First-principles data

compound; space group; case; experiment; method; result
ordered Sn0.125Ge0.875; #215; lattice parameters set to SnSi7 values; -; PBE; "shear modulus (VRH average) 43.18 GPa; isotropic Young's modulus in the Voigt–Reuss–Hill (VRH) scheme 113.4 GPa; C11 142.2 GPa; C12 80.35 GPa; C44 54.00 GPa; Poisson's ratio from the Hill-averaged bulk and shear moduli 0.313"
hafnium(IV) silicate; #187; -; HfSiO4 (amorphous): band gap = 6.0 eV; HSE06; calculated band gap Eg 6.32 eV
gamma′-Ni3Al; Pm-3m; +1.6% uniaxial strain along [001]; unstrained Ni3Al (cubic Cu3Au type (L1_2), Pm-3m): ordered moment = 0.075 μB (for Ni, magnetisation); PBEsol; "electronic density of states near the Fermi level (within about 0.2 eV) 0.914 states/eV per atom; mean magnitude of the group velocity on the Fermi surface 2.374 10⁵ m/s; spin polarisation of the electronic states near the Fermi level -38.58 %; largest on-site spin moment 0.237 μ_B; strain energy 1.188 meV/atom; longitudinal stress in uniaxial tension (+) or compression (−) 2.269 GPa"
ZrVSe2Te2; Pm; +6.75% shear strain between [010] and [001]; -; r²SCAN+rVV10; "electronic density of states near the Fermi level (within about 0.2 eV) 0.385 states/eV per atom; spin polarisation of the electronic states near the Fermi level 59.03 %; largest on-site spin moment 1.681 μ_B; strain energy 9.773 meV/atom; shear stress 1.726 GPa"